Computed values

| formula | space group | system | theory | V/N [Å³ per atom] | observed |
|---|---|---|---|---|---|
| IrPt | R-3m, #166 | - | r2SCAN meta-GGA | 14.8 | - |
| In8GeSi7O28 | Cm | - | B3LYP | 12.4 | - |
| BGaPt3 | R32, #155 | - | r2SCAN meta-GGA | 14.7 | - |
| MgHfIr2 | Fm-3m | - | r2SCAN meta-GGA | 16.0 | - |
| B4Mo3Ti | Amm2, #38 | - | r2SCAN meta-GGA | 10.3 | - |
| O32SnZr15 | Im-3m, #229 | non-spin-polarized | r2SCAN meta-GGA | 11.0 | - |
| Lu4O9Sr3 | R3, #146 | - | r²SCAN+rVV10 | 15.2 | - |
| CaO60Ti24Zn11 | Imm2, #44 | - | r2SCAN meta-GGA | 13.3 | - |
| GaSi2Y6 | Immm, #71 | - | r2SCAN meta-GGA | 25.8 | - |
| O32TaZr15 | I222, #23 | - | r2SCAN meta-GGA | 11.3 | - |
| CdTiNb2O8 | P2 | - | r2SCAN meta-GGA | 11.8 | - |
| Hf3TaC4 | R-3m | - | r2SCAN meta-GGA | 12.1 | - |
| C2CrTi | R-3m, #166 | - | r2SCAN meta-GGA | 9.4 | - |
| Fe3GaPt4 | Pmmm, #47 | - | r2SCAN meta-GGA | 14.1 | - |
| Ag3AsSe4 | Pmn21 | - | r²SCAN+rVV10 | 24.6 | - |
| Ge2O7V2 | C2/c, #15 | - | r²SCAN+U | 12.7 | - |
| AlCuSm | P-62m, #189 | - | r2SCAN meta-GGA | 19.8 | - |
| O8Pu3Y | R-3m, #166 | - | r2SCAN meta-GGA | 12.9 | - |
| AuF6O2SSb | P21/c, #14 | - | r2SCAN meta-GGA | 16.7 | - |
| Al4NiSr | Cmcm, #63 | - | r2SCAN meta-GGA | 18.6 | - |
| rocksalt CaTe | Fm-3m, #225 | - | r2SCAN meta-GGA | 32.5 | volume 31.93 Å³/atom (diffraction) |
| perovskite LaLuO3 | - | - | r²SCAN+rVV10 | 14.6 | - |
| Cd2SeTe | R3m, #160 | - | r²SCAN+rVV10 | 31.4 | - |
| AsCaRh6Si3 | P-6m2, #187 | - | r2SCAN meta-GGA | 14.7 | - |